Calculated properties

C₁₆H₂₄Cl₂N₂O₄ (space group P1̄, #2), +2% biaxial strain in the (001) plane, other dimensions held by HSE06+D3 → calculated Eg 2.59 eV
InSbP2O8 (space group C2/m) by GGA-PBEsol (remark: doubtful: two programs disagree under PBEsol) → calculated Eg 1.74 eV
VAuF₆ (space group R3̄, #148) by LAK → calculated Eg 0.73 eV
In2Ga3Al3P8 (space group P3m1) by HSE → calculated Eg 1.91 eV
ZrAl₄GeS₁₀ (space group Amm2, #38), +1% biaxial strain in the (100) plane by DFT-LDA → calculated Eg 0.57 eV
SnCu₂Te₃ (space group Imm2, #44), +1.5% biaxial strain in the (010) plane by GGA-PBEsol → calculated Eg 0.00 eV
Al₅InAs₅Sb (space group Cm, #8), +1.6% uniaxial strain along [010], other dimensions held by WC → calculated Eg 0.89 eV
TaSnTiS₆ (space group P3m1, #156) by HSE06+D3(BJ) → calculated Eg 0.00 eV
Sn₄MgS₂Te₃ (space group I4/mmm, #139) by r2SCANh → calculated Eg 0.38 eV
Ga₆InP₄Sb₃ (space group Cm, #8) by r2SCANh → calculated Eg 0.83 eV
As₂Se₃ (arsenic triselenide) (space group C2/m, #12), +2% uniaxial strain along [010] by PBE0 → calculated Eg 1.56 eV [measured: unstrained As2Se3 (amorphous): optical gap 1.76 eV (Tauc plot)]
Mo₂SSeTe₂ (space group P3m1, #156) by GW (G₀W₀@r2SCAN) → calculated Eg 0.65 eV
ordered Sn₀.₂Si₀.₈ (space group I4̄m2, #119), +2% biaxial strain in the (001) plane by HSE → calculated Eg 0.73 eV
MoV₂O₈ (space group C2/m, #12), at 4 GPa by SOGGA → calculated Eg 0.00 eV
RuGe (space group C2/m, #12), +2% uniaxial strain along [001], other dimensions held by GGA-PBEsol → calculated Eg 0.00 eV [measured: unstrained RuGe (B20 cubic, P213): band gap 0.15 eV (ceramic, electrical resistivity)]
WCdF₆ (space group R3̄, #148) by HSE → calculated Eg 0.86 eV
AlFe₂LaO₆ (space group P4/mmm, #123) by revTPSS → calculated Eg 0.00 eV
LaAsO4 (space group I41/amd) by HSEsol → calculated Eg 5.95 eV
GeSi12C (space group R3m) by WC → calculated Eg 0.00 eV
Ca₂C (space group Fm3̄m, #225) by optB86b-vdW → calculated Eg 0.16 eV
AlCo₄U (space group F4̄3m, #216) by rVV10 → calculated Eg 0.00 eV
RhCaO₆Br (space group P312, #149), -1.2% biaxial strain in the (0001) plane by LAK → calculated Eg 1.59 eV
Sn2Ge5Se3Te4 (space group Cm), +2% biaxial strain in the (100) plane by HSE → calculated Eg 0.29 eV
C₈H₁₂S₄ (space group P1̄, #2), at 4.5 GPa by HSE06+D3 → calculated Eg 2.42 eV